{"formula": "WMoS₂Se₂", "sg": "#6", "measured": "WMoS2Se2 (alloy, P63/mmc): optical gap 1.74 eV (nanostructure, UV-Vis absorbance)", "xc": "GLLB-SC", "calculated smallest direct gap [eV]": 1.804}
{"formula": "MgZnO₂(100)", "sg": "#59", "case": "6.1-Å-thick slab", "measured": "MgZnO2 (alloy, P63mc): band gap 4.5 eV (film)", "xc": "revTPSS", "remark": "doubtful: the cells may differ in a second way, such as a distortion that only some of them made, so their differences needn't come from the stated change", "calculated smallest direct gap [eV]": 2.405}
{"formula": "Na₂SO₄ (V)", "xc": "DFT-LDA", "calculated smallest direct gap [eV]": 4.610}
{"formula": "GeSi₅(100)", "sg": "#44", "case": "7.7 Å thick hydrogen-passivated film", "xc": "DFT (PBEsol)", "calculated smallest direct gap [eV]": 1.080}
{"formula": "HgP4", "sg": "P21/c", "case": "(010) surface, 13.0 Å film", "xc": "DFT (PBEsol)", "calculated smallest direct gap [eV]": 0.467}
{"formula": "MgSbSe₃", "sg": "#148", "case": "2D slab, 1L", "xc": "HSE06 hybrid DFT", "calculated smallest direct gap [eV]": 1.978}
{"formula": "CsBrF₆(112̄0)", "sg": "#148", "case": "11.9-Å-thick slab", "xc": "DFT (PBEsol)", "calculated smallest direct gap [eV]": 3.850}
{"formula": "SrI₂(100)", "sg": "#62", "case": "6.3-Å-thick slab", "xc": "PBE+D3", "calculated smallest direct gap [eV]": 3.992}
{"formula": "Sn₂SSe₃", "sg": "#6", "case": "2D slab, 1L", "xc": "PBE0@PBE", "calculated smallest direct gap [eV]": 2.246}
{"formula": "InAs", "case": "(110)-oriented slab, roughly 9 Å in thickness, outermost As sites occupied by N", "xc": "HSE06@PBE", "remark": "doubtful: the gap is so narrow that the bands may be crossed or inverted", "calculated smallest direct gap [eV]": 0.024}
{"formula": "Li₃Bi", "case": "(0001)-oriented slab, roughly 8 Å in thickness, outermost Li sites occupied by Na", "xc": "DFT (PBE)", "remark": "doubtful: the gap is so narrow that the bands may be crossed or inverted", "calculated smallest direct gap [eV]": 0.104}
{"formula": "PbSe", "sg": "#63", "case": "2D slab, 3 monolayers", "measured": "bulk PbSe (rocksalt, Fm-3m): smallest direct gap 0.29 eV (300 K)", "xc": "DFT-LDA", "calculated smallest direct gap [eV]": 0.884}
{"formula": "AlAs(110)", "case": "18.1-Å-thick slab", "measured": "bulk AlAs (F-43m): smallest direct gap 3.1 eV", "xc": "HSE06@PBE", "calculated smallest direct gap [eV]": 2.202}
{"formula": "InN(112̄0)", "case": "7.1-Å-thick slab", "measured": "bulk InN (wurtzite, P63mc): band gap 0.7 eV (298 K, approximate)", "xc": "HSEsol", "calculated smallest direct gap [eV]": 1.314}
{"formula": "AuBr", "sg": "P42/ncm", "case": "sheet, 1 layer", "xc": "PBE+D3(BJ)", "calculated smallest direct gap [eV]": 1.911}
{"formula": "BN", "sg": "#187", "case": "2D slab, 1L", "measured": "BN (hexagonal (layered), P63/mmc): smallest direct gap 6.42 eV (film, 300 K, photocurrent excitation spectroscopy)", "xc": "GLLB-SC", "calculated smallest direct gap [eV]": 7.881}
{"formula": "marcasite FeS₂", "xc": "HSE06 hybrid DFT", "calculated smallest direct gap [eV]": 2.757}
{"formula": "BAlNP", "sg": "R3m", "case": "(11-20) surface, 4.7 Å film", "xc": "DFT (PBEsol)", "calculated smallest direct gap [eV]": 0.402}
{"formula": "CuI", "sg": "#156", "case": "2D slab, 4 monolayers", "measured": "bulk CuI (F-43m): band gap 3.0 eV (approximate)", "xc": "DFT-LDA", "calculated smallest direct gap [eV]": 1.483}
{"formula": "InAlP2", "sg": "Pmn21", "case": "(100) surface, 4.0 Å film", "measured": "Al0.5In0.5P (alloy, F-43m): smallest direct gap 2.61 eV (film, 6e+17 carriers per cm³, p-type cladding layer in laser structure, photoreflectance)", "xc": "DFT (PBEsol)", "calculated smallest direct gap [eV]": 2.123}
{"formula": "3C-SiC", "sg": "F-43m", "case": "(110) surface, 9.3 Å film, hydrogen-capped", "measured": "bulk SiC (cubic, F-43m): smallest direct gap 6.0 eV (300 K)", "xc": "GLLB-SC", "calculated smallest direct gap [eV]": 3.479}
{"formula": "alpha-GeS", "case": "2D slab, 4 monolayers", "measured": "bulk GeS (Pnma): smallest direct gap 1.6 eV (single crystal, room-temperature absorption)", "xc": "HSE06@PBE", "calculated smallest direct gap [eV]": 1.937}
{"formula": "SnSSe", "sg": "#156", "case": "2D slab, 4 monolayers", "xc": "HSE06@PBE", "calculated smallest direct gap [eV]": 1.666}
{"formula": "rock salt SnSe(110)", "case": "12.6-Å-thick slab", "measured": "bulk SnSe (orthorhombic layered Pmcn, Pnma): smallest direct gap 1.05 eV (300 K, polarised white-light reflection/transmission)", "xc": "r2SCAN meta-GGA", "calculated smallest direct gap [eV]": 0.797}
{"formula": "LiGe2N3", "sg": "Cmc21", "case": "(110) surface, 4.8 Å film", "measured": "bulk LiGe2N3 (Cmc21): band gap 4.16 eV", "xc": "HSE06+D3(BJ)", "calculated smallest direct gap [eV]": 3.421}
{"formula": "HfSnO4", "sg": "I41md", "case": "(110) surface, 4.8 Å film", "xc": "HSE06@PBE", "calculated smallest direct gap [eV]": 4.052}
{"formula": "InBP₂(112̄0)", "sg": "#160", "case": "5.4-Å-thick slab", "xc": "DFT (PBEsol)", "calculated smallest direct gap [eV]": 0.447}
{"formula": "CsRbAu₂Se₂", "case": "(010)-oriented slab, slab thickness of about 11 Å, indexed in the ordered cell, Rb atoms nearest the surface replaced with Ag", "xc": "HSE06@PBE", "calculated smallest direct gap [eV]": 1.921}
{"formula": "cotunnite (PbCl₂)", "sg": "#62", "case": "(100) surface, 15.1-Å-thick slab", "measured": "PbCl2 (Pnma): band gap 4.86 eV (probably a direct gap, at an unstated temperature, from optical spectra, on microcrystals embedded in NaCl)", "xc": "DFT (PBEsol)", "calculated smallest direct gap [eV]": 2.943}
{"formula": "monoclinic ZrO₂", "sg": "#14", "measured": "smallest direct gap 5.3 eV (monoclinic, electron energy loss spectroscopy)", "xc": "DFT-LDA", "calculated smallest direct gap [eV]": 3.505}
{"formula": "K₂Sb₂HfS₆", "sg": "#147", "xc": "B3LYP+D3(BJ)", "calculated smallest direct gap [eV]": 2.966}
{"formula": "ZrNCl", "sg": "#166", "case": "2D slab, 1L", "measured": "bulk ZrNCl (R-3m): smallest direct gap 3.4 eV (at an unstated temperature, by optical absorption)", "xc": "DFT (PBEsol)", "calculated smallest direct gap [eV]": 2.103}